CoBe (No. 221) by DFT-PBEsol => volume 8 Å³ per atom; vs lab value: volume 8.85 Å³/atom (diffraction)
fcc palladium, +1% axial strain in the [111] direction by DFT-PBE => volume 15 Å³ per atom; vs lab value: unstrained Pd (Fm-3m): volume 14.71 Å³/atom (diffraction)
Sn₈AuCo (No. 21), -1% axial strain in the [100] direction by DFT-PBEsol => volume 23 Å³ per atom
cadmium sulphide (No. 186) by Stillinger-Weber (force field) => volume 25 Å³ per atom; vs lab value: CdS (F-43m): volume 24.81 Å³/atom (diffraction)
Ta₂CaSrO₆ (No. 123) by SevenNet-0 (machine-learned potential) => volume 13 Å³ per atom
GeSiO₄ (No. 65) by PET-OMat-S+D3(BJ) (machine-learned potential) => volume 9 Å³ per atom
PbAgAs (No. 131) by SevenNet-l3i5 (machine-learned potential) => volume 29 Å³ per atom
collapsed tetragonal Fe₂LaAs₂ by DFT-PBEsol => volume 17 Å³ per atom
MoCrN₂ (No. 156), -1% axial strain in the [11̄00] direction by TPSS => volume 9 Å³ per atom
MgSr (No. 221), at p = 1 GPa by PET-MAD-S 1.6 (machine-learned potential) => volume 35 Å³ per atom
HgAg₂ (No. 191) by DFT-PBEsol => volume 18 Å³ per atom
Zn₄MgO₅ (No. 160), -2% (101̄0) biaxial strain by DFT-PBEsol => volume 12 Å³ per atom
AgAu (No. 194) by MACE-MPA-0 (machine-learned potential) => volume 22 Å³ per atom
InAlC₃N₆ (No. 161) by DFT-PBEsol => volume 12 Å³ per atom
ReV₃ (No. 123) by DFT-r2SCAN => volume 14 Å³ per atom
Ca₂BaPAs (No. 99), -0.8% (100) biaxial strain by DFT-PBE => volume 36 Å³ per atom
FeAl₃ (No. 221) by MEAM (force field) => volume 15 Å³ per atom
GaInAl₂Se₆ (No. 164) by optB88-vdW => volume 25 Å³ per atom
Zn₂Nb (No. 227) by DFT-r2SCAN => volume 15 Å³ per atom; vs lab value: Zn2Nb (P63/mmc): volume 15.02 Å³/atom (diffraction)
MoWS₂Se₂ (No. 156), -1.2% (0001) biaxial strain by PBE+D3(BJ) => volume 18 Å³ per atom
B2Nb2SO7 (Cm), -2% biaxial strain in the (010) plane by DFT-PBEsol => volume 10 Å³ per atom
PbCdTi₂ (No. 47), -1.5% (001) biaxial strain by PET-OMAD-S (machine-learned potential) => volume 19 Å³ per atom
CoRu₅Si₂Ge (No. 38) by DFT-PBEsol => volume 13 Å³ per atom
orthorhombic gadolinium scandate, +3% (001) biaxial strain by DFT-PBE => volume 13 Å³ per atom; vs lab value: unstrained GdScO3 (Pnma): volume 12.47 Å³/atom (diffraction)